Computed values

Ga$_4$N$_2$PAs(010) surface [Cm, no. 8], thickness t = 8.8 Å; LDA; calculated smallest direct gap: 0.414 eV
SrGeF$_6$ (strontium hexafluorogermanate) [R$\bar{3}$m, no. 166]; LDA; calculated smallest direct gap: 5.583 eV
TiSnS$_3$Se [Pm, no. 6]; rev-vdW-DF2; calculated smallest direct gap: 0.523 eV
Zr4SnSe10 [C2/m], sheet, 2 layers; optB88-vdW; calculated smallest direct gap: 0.677 eV
Li2ZrO3 [Cmmm], (010) surface, 9.5 Å film; LDA; calculated smallest direct gap: 4.053 eV; vs observed: bulk Li2ZrO3 (C2/c): smallest direct gap 5.5 eV (powder, UV-vis diffuse reflectance)
TiGeTe4 [Cmc21], sheet, 2 layers; HSE06+D3(BJ); calculated smallest direct gap: 0.969 eV; hole mass (harmonic mean over directions): 0.663 m_e
SiSn [P4322], (110) surface, 8.5 Å film, hydrogen-capped; HSE06; calculated smallest direct gap: 1.515 eV
BiAlO$_3$, (001) film, ~10 Å thick, indexed on the ordered crystal's axes; HSE06; calculated smallest direct gap: 3.195 eV
Cd$_5$S$_3$SeTe [Imm2, no. 44]; HSE06; calculated smallest direct gap: 1.368 eV
KNaTl$_2$O$_2$(010) surface [Cm, no. 8], thickness t = 3.5 Å; HISS; calculated smallest direct gap: 2.729 eV
HgB$_2$C$_8$N$_8$ [P$\bar{3}$m1, no. 164], sheet, 2 ML; HSE12+SOC; calculated smallest direct gap: 6.610 eV
Ca3SeC3 [P-6m2], (11-20) surface, 8.1 Å film; sX-LDA; calculated smallest direct gap: 1.035 eV
Pb$_4$SnSe$_2$Te$_3$(100) surface [Imm2, no. 44], thickness t = 8.9 Å; HSE12s; calculated smallest direct gap: 1.253 eV
ordered Cd$_{0.5}$Hg$_{0.5}$Se(010) surface [Cm, no. 8], thickness t = 8.7 Å; HISS; calculated smallest direct gap: 1.952 eV
Cd$_3$S$_2$Te [P3m1, no. 156]; HISS+SOC; calculated smallest direct gap: 0.752 eV
YWN$_3$(010) surface [C2/m, no. 12], thickness t = 5.3 Å; r2SCAN; calculated smallest direct gap: 0.734 eV
CuGaOS(001) surface [P2$_1$/c, no. 14], thickness t = 14.7 Å; HSE06; calculated smallest direct gap: 1.850 eV
LaHBr$_2$ [P6$_3$/mmc, no. 194], sheet, 2 ML; HSEsol; calculated smallest direct gap: 5.014 eV
YHOSe(100) surface [P2$_1$/m, no. 11], thickness t = 15.4 Å; HSE06; calculated smallest direct gap: 3.638 eV
Mg$_2$Cd$_2$S$_3$Se(010) surface [Cm, no. 8], thickness t = 6.2 Å; LDA; calculated smallest direct gap: 2.206 eV
ZnAlPS(11$\bar{2}$0) surface [R3m, no. 160], thickness t = 5.7 Å; PBEsol; calculated smallest direct gap: 1.154 eV
ScNbO4 [C2/m]; HSE06; calculated smallest direct gap: 5.407 eV; vs observed: ScNbO4 (P2/c): optical gap 4.8 eV (from a fit with excitons, not a Tauc plot, at room temperature, by diffuse reflectance, on a powder)
CsLiTlBi(11$\bar{2}$0) surface [R3m, no. 160], thickness t = 9.8 Å; HSE06; calculated smallest direct gap: 0.897 eV
CsICl$_6$(11$\bar{2}$0) surface [R$\bar{3}$m, no. 166], thickness t = 20.0 Å; HSE06; calculated smallest direct gap: 3.095 eV